compound; symmetry; case; theory; result; expt.
AlCrO₃(AsO₄); P1; -; r²SCAN+U; net moment 0.0 μB/atom; -
BaRhO₃ (barium rhodium oxide); Imma; NM calculation; r²SCAN; volume 13 Å³/atom; BaRhO3 (P63/mmc): volume 13.78 Å³/atom (diffraction)
tetragonal YOF; -; -; r²SCAN; volume 13 Å³/atom; YOF (R-3m): volume 13.10 Å³/atom (diffraction)
1T-LiTiSe₂; P-3m1; -; r²SCAN+rVV10; calculated band gap 0.0 eV; -
Rb₃LiBe₄As₄ (rubidium lithium beryllium arsenide); P2₁/m; -; r²SCAN+rVV10; volume 25 Å³/atom; -
Lu₂Y₃P₄ (lutetium yttrium phosphide); C2/m; -; r²SCAN; net moment 0.0 μB/atom; -
tetragonal YPO₄; -; -; LDA; density 4.42 g/cm³; density 4.307 g/cm³ (xenotime (zircon type), 299 K, X-ray diffraction)
cubic perovskite KNiF₃; -; transition: Néel; r²SCAN+U fit to orders, Monte Carlo; Néel temperature by the fit to orders 192 K; Néel temperature 253.5 K (perovskite)
BaMnBiH (barium manganese bismuth hydride); R-3m; -; r²SCAN+rVV10; energy of formation -0.5 eV/atom; -
ScMnH4; P4/mmm; -; r²SCAN; net moment 0.0 μB/atom; -
ZrTi5Te2; P-4m2; -; PBE; net moment 0.0 μB/atom; -
KAlICl₃; Pnma; -; r²SCAN; net moment 0.0 μB/atom; -
NaH4BO4; Pba2; -; r²SCAN+rVV10; energy of formation -1.6 eV/atom; NaH4BO4 (P-1): formation enthalpy -378 kcal/mol (298 K)
RbNbO₃ (rubidium niobium oxide); Cmcm; -; r²SCAN; energy of formation -2.6 eV/atom; -
NaPt₄As₂ (sodium platinum arsenide); Amm2; -; r²SCAN; energy of formation -0.4 eV/atom; -
NaCdCl₃ (sodium cadmium chloride); R-3; -; HSE06; calculated band gap 5.2 eV; -
MnSi(BO3)2; R-3; -; r²SCAN+U; "largest atomic moment 4.35 μB; magnetisation 0.00 T"; -
Li₃Zr₆Cl₁₁ (lithium zirconium chloride); P-3m1; -; r²SCAN; "density 3.79 g/cm³; energy above competing phases 144 meV/atom; cohesive energy 4.34 eV/atom"; -
Pt₃VO₈ (platinum vanadium oxide); C2/m; -; r²SCAN; net moment 0.0 μB/atom; -
Bi₂TeI; R-3m; -; rev-vdW-DF2; volume 38 Å³/atom; -
Li₂RhAs (lithium rhodium arsenide); P4/nmm; -; r²SCAN; "density 5.93 g/cm³; energy above competing phases 144 meV/atom; cohesive energy 3.42 eV/atom; states at Fermi level 0.42 per eV per atom"; -
Ta3NbCoOs3; R-3m; -; r²SCAN; calculated band gap 0.0 eV; -
RbTiH4; P4/mmm; -; r²SCAN; "density 2.62 g/cm³; energy above competing phases 223 meV/atom; cohesive energy 2.60 eV/atom"; -
Rb₂KHoF₆ (rubidium potassium holmium fluoride); Fm-3m; -; the Hubbard-I limit (on PBEsol, with multiplets scaled to measurement); "f ion's valence in the Hubbard-I limit 3; energy to bring an electron from the filled bands into the f shell, in the Hubbard-I limit 7.7 eV"; -
PbCl2-type CaF₂; -; -; HSE06; net moment 0.0 μB/atom; -
intermetallic Hf₃Rh₄; R-3; -; r²SCAN; "density 13.51 g/cm³; energy above competing phases 11 meV/atom; cohesive energy 6.77 eV/atom; states at Fermi level 0.59 per eV per atom"; -
CONBr; Cm; -; r²SCAN+rVV10; "density 2.79 g/cm³; energy above competing phases 496 meV/atom; cohesive energy 4.24 eV/atom"; -
SrCoF4; I41/a; -; r²SCAN+U; "density 4.30 g/cm³; energy above competing phases 37 meV/atom"; -
LiAuCl₂ (lithium gold chloride); P6₃/mmc; -; r²SCAN+rVV10; calculated band gap 3.0 eV; -
Na2BeP2; P-421m; -; HSE06; calculated band gap 1.6 eV; -
KMnSi₂O₆; C2/c; -; r²SCAN+U; "density 3.60 g/cm³; energy above competing phases 32 meV/atom"; -
intermetallic GdCdZn; P6₃/mmc; -; r²SCAN; net moment 2.6 μB/atom; -